Formula  Space group  System  measured  Theory  Result
Co3GeSi2  Cmmm  (010) plane strained biaxially by +2%  -  PET-OMat-S (machine-learned potential)  mean atomic volume 11.5 A^3/atom
barium aluminum titanium oxide (BaAl2TiO6)  R32  -  -  SevenNet-l3i5 (machine-learned potential)  E_form -2.66 eV per atom
PbSi4C5  I-4  -  -  PET-MAD-S 1.6 (machine-learned potential)  E_form 0.11 eV per atom
ZrO2  P42/nmc  +1% biaxial strain in the (110) plane  unstrained ZrO2 (P42/nmc): volume 11.13 Å³/atom (diffraction)  PBEsol  mean atomic volume 11.3 A^3/atom
CoPd3Ni2  C2/m  -3% uniaxial strain along [001]  -  EAM (force field)  energy relative to the unstrained structure 5.736 meV/atom; σ_uniaxial (tensile > 0) -4.506 GPa
Sn2AlTaO6  P4/mmm  -  -  MACE-MPA-0 (machine-learned potential)  E_form -2.26 eV per atom
O7ScSi2Y  C2  -  -  SevenNet-l3i5 (machine-learned potential)  E_form -3.19 eV per atom
AlAs2Cl2Nb  P2/m  -  -  r²SCAN+D3(BJ)  mean atomic volume 20.7 A^3/atom
gallium aluminum antimonide (Ga3Al2Sb5)  R3m  +4.5% biaxial strain parallel to (0001), zero out-of-plane strain  -  PET-MAD-S 1.6 (machine-learned potential)  energy relative to the unstrained structure 41.10 meV/atom; direction-averaged in-plane stress σ_ip (positive for tension) 4.622 GPa
gold gallium sulfide (AuGaS2)  P-3m1  -  -  r2SCAN  D_calc 7.665 g/cm^3; average nearest-neighbor distance 2.560 Å; cell length a 3.541 Å; lattice parameter c 6.600 Å; avg. NN distance at the S site (6 neighbors) 2.634 Å
iridium ruthenium silicide (IrRuSi2)  Pmn21  -  -  PBE  D_calc 10.48 g/cm^3; average nearest-neighbor distance 2.443 Å; cell length a 2.997 Å; lattice parameter b 5.744 Å; lattice parameter c 6.433 Å; avg. NN distance at the Ru site (10 neighbors) 2.667 Å
CdZn2S3  Imm2  +0.5% biaxial strain in the (100) plane  -  PBE  cell length a 3.927 Å; lattice parameter b 11.94 Å; lattice parameter c 5.657 Å; D_calc 4.248 g/cm^3; average nearest-neighbor distance 2.396 Å; distance from sulfur to the closest atom in its first coordination shell 2.363 Å